| compound | symmetry | case | theory | remark | result | measured |
|---|---|---|---|---|---|---|
| Zr2CrAu | P4/mmm, no. 123 | - | MACE-MPA-0 (machine-learned potential) | - | bulk modulus 104 GPa | - |
| ZrMoWO8 | Cm, no. 8 | uniaxially strained by -0.75% along [010] | GLLB-SC | - | electron band mass 1.27 m0 | - |
| Zr2CoPtCu2Ga2 | P-4m2, no. 115 | - | HISS | - | calculated E_g 0.00 eV | - |
| CdHgOTe | P-4, no. 81 | +1.5% biaxial strain parallel to (001), zero out-of-plane strain | HSE06 | - | calculated E_g 0.00 eV | - |
| V4Co5Sb5 | I-4, no. 82 | - | PBEsol | - | ΔH_f -0.30 eV atom⁻¹ | - |
| SiH3F | P2_1/c, no. 14 | - | rMS-RPBEl | doubtful | harmonic mean of the directional hole effective masses 3.011 m0 | - |
| C22H18Cl2N2Pd | P-1, no. 2 | at 6 GPa | SevenNet-l3i5+D3(BJ) (machine-learned potential) | without LO-TO splitting | highest-frequency Γ mode without LO–TO splitting 3334 cm⁻¹ | - |
| ZnIrBr6 | R-3 | - | SevenNet-l3i5 (machine-learned potential) | - | elastic constant C44 10.93 GPa; isotropic Poisson ratio (VRH) 0.308; longitudinal wave speed c_L in a polycrystal 2.643 km/s; S-wave velocity of the polycrystalline material 1.391 km/s; Debye temperature from elastic constants 156.2 K | - |
| ordered Mg0.25Hg0.75S | R3m, no. 160 | - | PET-OMAD-S (machine-learned potential) | without LO-TO splitting | highest-frequency Γ mode without LO–TO splitting 347 cm⁻¹ | - |
| Rh5Co | P-3m1, no. 164 | +1% biaxial strain parallel to (0001), zero out-of-plane strain | rVV10 | - | calculated E_g 0.00 eV | - |
| NbCo8 | I4/mmm, no. 139 | - | PBEsol | - | average volume per atom 11.0 Å3/atom | - |
| IrRh6In | P4/mmm, no. 123 | uniaxially strained by +1.5% along [001] | PBEsol+DMFT | - | maximum long-time d-shell magnetic moment in the paramagnetic phase 0.117 μ_B; maximum instantaneous local moment of a d shell 1.316 μ_B; quasiparticle mass enhancement 1.170 | - |
| IrCoSi | P4/nmm, no. 129 | - | LDA | - | calculated E_g 0.00 eV | - |
| ordered CrSCl0.5I0.5 | Pmm2, no. 25 | - | r2SCAN+SOC | - | maximum local spin moment 3.076 μ_B; largest single-atom μ_orb (magnitude) 0.021 μ_B | - |
| In6WO12 | R-3, no. 148 | (10-10) in-plane biaxial strain of +0.8% | HSE06 | - | lattice constant c 9.020 angstrom; theoretical density 7.499 g/cm3; average nearest-neighbor distance ⟨d_NN⟩ 2.018 angstrom; min. In–1NN distance 2.067 angstrom; longest In bond length in the first coordination shell 2.306 angstrom; strain perpendicular to the (10-10) plane -0.832 % | unstrained In6WO12 (R-3): a = 9.472, c = 8.939 Å (diffraction) |
| Mg5TaO6 | C2/m, no. 12 | - | PET-OMat-S (machine-learned potential) | without LO-TO splitting | highest-frequency Γ mode without LO–TO splitting 528 cm⁻¹ | - |
| InB4P4Sb | R3m, no. 160 | - | r2SCAN | - | ΔH_f -0.05 eV atom⁻¹ | - |
| L12 TaCo3 | - | uniaxially strained by -3% along [111] | PET-OMAD-S (machine-learned potential) | - | average volume per atom 11.3 Å3/atom | unstrained TaCo3 (Pm-3m): volume = 12.36 Å³/atom (diffraction) |
| CaCu2O3 | Pmmn, no. 59 | (001) in-plane biaxial strain of -0.5% | PBEsol+DMFT | - | calculated E_g 1.97 eV | - |
| hexagonal GdPdAl | - | - | HISS | - | calculated E_g 0.00 eV | - |
| LaFCl2 | P6_3/mmc, no. 194 | +1.6% biaxial strain parallel to (0001), zero out-of-plane strain | r2SCAN+D3(BJ) | - | strain energy 5.506 meV/atom; avg. in-plane stress (+ = tension) 2.501 GPa | - |
| Ag2AlBO4 | I-4, no. 82 | - | SCAN0 | - | calculated lowest direct bandgap 3.849 eV | - |
| Sc2MnAuC | P4/mmm, no. 123 | - | LDA | not the ground state; doubtful | elastic constant C44 61.22 GPa; maximum local spin moment 0.000 μ_B; isotropic Poisson ratio (VRH) 0.285; longitudinal wave speed c_L in a polycrystal 5.739 km/s; S-wave velocity of the polycrystalline material 3.146 km/s; Debye temperature from elastic constants 428.6 K | - |
| CsTlIn2Cl4 | P2/m | - | r2SCAN | doubtful | electron band mass 0.46 m0 | - |
| BaNbP2 | R-3m | - | HSE06 | without LO-TO splitting | highest-frequency Γ mode without LO–TO splitting 356 cm⁻¹ | - |
| Y4PdAu2Zn | R-3m | -2% uniaxial strain along [11-20] | PET-OMat-S (machine-learned potential) | - | average volume per atom 22.7 Å3/atom | - |
| Pb3Mg2Se2Te3 | R3m | - | r2SCAN | - | theoretical density 6.894 g/cm3; average nearest-neighbor distance ⟨d_NN⟩ 2.999 angstrom; a-axis lattice constant 4.336 angstrom; lattice constant c 53.74 angstrom; avg. NN distance at the Mg site (6 neighbors) 2.961 angstrom | - |
| Rh6PdCu | C2/m, no. 12 | (001) in-plane biaxial strain of +1.5% | HSE06 | - | calculated E_g 0.00 eV | - |
| Ti2CrZn | P4/mmm, no. 123 | - | HSE06 | - | ΔH_f 0.11 eV atom⁻¹ | - |
| ordered Ag2CdSi0.5Ge0.5S4 | Pm, no. 6 | (001) in-plane biaxial strain of +2% | PBEsol | - | electron band mass 0.14 m0 | - |
| TaRhAu | I4mm, no. 107 | (001) in-plane biaxial strain of -3.6% | PBEsol | - | R(589 nm) 45.96 %; refractive index at 589 nm 4.641; optical extinction coefficient at a wavelength of 589 nm 1.591; refractive index at 193 nm 1.737; optical extinction coefficient at a wavelength of 193 nm 2.383 | - |
| Ag2CuAl2 | I4/mmm, no. 139 | - | SevenNet-0 (machine-learned potential) | - | lowest optical phonon frequency at Γ (imaginary shown as negative) 71.72 cm⁻¹ | - |